DFT results

Q: What does Meep, on r²SCAN give for Hf2IrAl3 (space group P63/mmc, hexagonal)?
A: The contrast for dense lines and spaces on the mask is 95.6 % and the reticle-induced offset in best focus between two pitches is 5.4 nm.

Task: estimate the r²SCAN, with independent particles result for Ta2CoNi4 (space group C2/m, monoclinic) (gap: HSE06, wavelength: 365, period: 100, width: 30, height: 150).
Answer: Re(ñ) of the film at 365 nm 3.42 and 365 nm k value of the film 3.56

Task: estimate the HSE06, on the structure from r²SCAN, of the electrons alone, at long wavelengths result for Gd2Ti2O7 (space group Fd-3m).
Answer: birefringence 0.000 and real part of the refractive index 2.233
Measurements on Gd2Ti2O7 (Fd-3m) find a refractive index of 2.34 (film, approximate).

Q: What does DFT (r2SCAN) give for Na2PdS2 (space group Cmc21, orthorhombic)?
A: The cell volume per atom is 19.8 A^3/atom.

Q: What does DFT (r2SCAN) give for CdRh2S4 (space group Fd-3m, cubic)?
A: The r2SCAN-calculated ε_inf is 11.43.

Task: estimate the r²SCAN+rVV10 result for a (010) slab of ThSn2N (space group Cmcm, orthorhombic).
Answer: electron work function 4.51 eV

Task: estimate the DFT (r2SCAN) result for YScTe2SeS (space group P1).
Answer: ΔH_f -1.56 eV atom⁻¹

Task: estimate the DFT (r2SCAN) result for NiIrO4 (space group Cmmm, orthorhombic).
Answer: largest local moment 1.48 μB, volume magnetization μ_0M 0.00 T, spin polarization ratio at the Fermi energy (absolute value) 0.00 % and energy by which FM order is favored over the best competing order -18 meV per magnetic atom

Q: What does DFT (r2SCAN) give for ScWB3 (space group Cmcm)?
A: The bulk elastic modulus is 263 GPa.

Q: What does DFT (r2SCAN) give for Ca3AsSe (space group P3m1, trigonal)?
A: The cell volume per atom is 33.0 A^3/atom.

Q: What does r²SCAN+rVV10 give for BaSn2Te2Se (space group I4/mmm)?
A: The magnetic moment is 0.00 μ_B/atom.

Task: estimate the DFT (r2SCAN) result for K2NaP (space group R3m, rhombohedral).
Answer: cell volume per atom 30.4 A^3/atom

Task: estimate the r²SCAN+rVV10 result for CdZnInOF5 (space group Pca21, orthorhombic).
Answer: ΔH_f -2.47 eV atom⁻¹

Q: What does hybrid DFT (HSE06) give for SnBi (space group R3m)?
A: The calculated electronic band gap is 0.00 eV.

Task: estimate the DFT (r2SCAN) result for a (100) slab of Hf2CoRhSb2 (space group I-42d, tetragonal) (without spin polarization).
Answer: surface energy γ 1.95 J/m^2

Task: estimate the r²SCAN, for the best-conducting or the mean polarisation result for Mg3Zr9C2N10 (space group Cmmm, orthorhombic) (remark: above a zero of ε1 at 2.00 eV that is too damped to count).
Answer: energy of the lowest-lying plasmon mode for the most conducting or the mean polarization 14.22 eV

Q: What does r²SCAN+rVV10 give for a (130) slab of Cd2GaSbS2 (space group Cmc21, orthorhombic)?
A: The valence band maximum below the vacuum level is 5.47 eV.

Task: estimate the perturbation theory (r²SCAN) result for CuAu2TaTe4 (space group P-42m, tetragonal) (temperature: 600, bands: hse06, carriers: electrons, doping: 19).
Answer: ion-clamped dielectric constant passed to AMSET 9.0

Task: estimate the phonons alone in r²SCAN, at 300 K result for Li2BC9 (space group Amm2, orthorhombic).
Answer: electron mean free path λ at 300 K (r2SCAN) 32.8 nm

Q: What does linear response in PBEsol, with spin-orbit coupling give for Y2InTe4 (space group R-3m, rhombohedral)?
A: The EPC constant λ calculated with SOC is 0.94.

Q: What does r²SCAN+rVV10 give for the (01-14) surface of Ca3HfSn2N6 (space group P-3m1)?
A: The valence band maximum below the vacuum level is 3.80 eV.

Q: What does hybrid DFT (HSE06) give for chalcopyrite In0.5Ga0.5P?
A: The calculated electronic band gap is 2.04 eV.
When In0.5Ga0.5P (alloy, F-43m) is measured, the band gap is 1.9 eV (295 K).

Task: estimate the DFT (r2SCAN) result for Na4Zn3(AsO4)3Cl (space group P-43n, cubic).
Answer: magnetic moment 0.00 μ_B/atom

Q: What does DFT (r2SCAN) give for K3Na4Mn12Ga4As12Te4 (space group P-3m1, trigonal)?
A: The ΔH_f is -0.57 eV atom⁻¹.